When CdSe (wurtzite, P63mc) is measured, the ionisation energy is 6.62 eV ((110) face, photothreshold). DFT-PBEsol predicts that the (110) facet of zinc blende CdSe [F-43m] (10.8 Å thick film) has a valence band maximum below the vacuum level of 5.7 eV. PBE0@PBE gives the (010) facet of Zn<sub>2</sub>CdMgTe<sub>4</sub> [Cm] (8.8 Å thick film) a valence band maximum below the vacuum level of 6.2 eV. DFT-PBEsol gives the (11-20) facet of GaInN<sub>2</sub> [P3m1] (5.0 Å thick film) a valence band maximum below the vacuum level of 5.3 eV. Measurements on SiO2 (amorphous) find an ionisation energy of 9.4 eV. HSE06@PBE predicts that the (110) surface of stishovite (SiO2) [P42/mnm] (8.9 Å film) has a valence band maximum below the vacuum level of 9.1 eV. DFT-PBE predicts that the (11-20) surface of GaAlN2 [R-3m] (8.9 Å film) has a valence band maximum below the vacuum level of 4.7 eV. DFT-PBEsol predicts that a nanosheet of Pt<sub>3</sub>Se<sub>5</sub>S (remark: doubtful) has a valence band maximum below the vacuum level of 5.9 eV. PBE0@PBE gives the (11-20) surface of MgZnTe2 [P3m1] (8.9 Å film) a valence band maximum below the vacuum level of 6.5 eV. DFT-PBEsol gives the (0001) facet of Y<sub>2</sub>O<sub>3</sub> [R-3c] (10.0 Å thick film) a valence band maximum below the vacuum level of 3.6 eV. PW91 predicts that a (100) film of InGaAlAs3 (about 8 Å thick ({100} on the underlying tetragonal axes), with Sb for the outermost As) has a valence band maximum below the vacuum level of 4.4 eV. DFT-PBE gives the (001) surface of CoSbS [P213] (5.8 Å film) a valence band maximum below the vacuum level of 4.4 eV. DFT-PBEsol predicts that the (11-20) facet of ZnHg<sub>4</sub>SeTe<sub>4</sub> [R3m] (9.0 Å thick film) has a valence band maximum below the vacuum level of 5.0 eV. DFT (LDA) predicts that a nanosheet of Sn<sub>2</sub>SSe [Amm2] (1-layer-thick film) (remark: doubtful) has a valence band maximum below the vacuum level of 4.5 eV. DFT-HSE06 predicts that a nanosheet of GaTe has a valence band maximum below the vacuum level of 5.7 eV. DFT-PBE predicts that Zn substituting for Ga (site 1 of 4) in a sheet of In2Ga4SeS5 (1 in 12) has a valence band maximum below the vacuum level of 5.9 eV. As measured, KF (Fm-3m) has an ionisation energy of 10.44 eV (photoelectric threshold). DFT-PBEsol gives the (110) facet of carobbiite (KF) (11.3 Å thick film) a valence band maximum below the vacuum level of 5.6 eV. DFT (LDA) gives a nanosheet of 1T-SnSe<sub>2</sub> (2L) a valence band maximum below the vacuum level of 6.1 eV. DFT-PBE gives the (11-20) facet of Ga<sub>2</sub>CaAs<sub>2</sub> [R-3m] (8.1 Å thick film) a valence band maximum below the vacuum level of 3.7 eV. When the (110) surface of AlSb (F-43m) is measured, the ionisation energy is 5.15 eV (single crystal, (110) face, photoelectric threshold). DFT-PBE gives the (110) facet of zinc blende AlSb (17.4 Å thick film) a valence band maximum below the vacuum level of 4.7 eV. DFT-PBEsol gives the (100) facet of BaTeS<sub>2</sub> [P-42<sub>1</sub>m] (10.8 Å thick film) a valence band maximum below the vacuum level of 5.1 eV. DFT-PBEsol predicts that the (100) facet of ZnMg<sub>4</sub>O<sub>5</sub> [C2/m] (4.3 Å thick film) has a valence band maximum below the vacuum level of 4.4 eV. PBE0@PBE predicts that a sheet of Al5GaSe6 (remark: doubtful) has a valence band maximum below the vacuum level of 6.6 eV. When GeSe (orthorhombic (GeS-type, Pnma)) is measured, the ionisation energy is 5.47 eV (photoemission). DFT (LDA) predicts that a sheet of alpha-GeSe [Pnma] (2 layers) has a valence band maximum below the vacuum level of 4.7 eV. revPBE predicts that a nanosheet of Sn<sub>2</sub>TiZrS<sub>8</sub> has a valence band maximum below the vacuum level of 6.4 eV. r2SCAN+rVV10 predicts that a sheet of CdCl2 [P-4m2] (1 layer) has a valence band maximum below the vacuum level of 8.3 eV.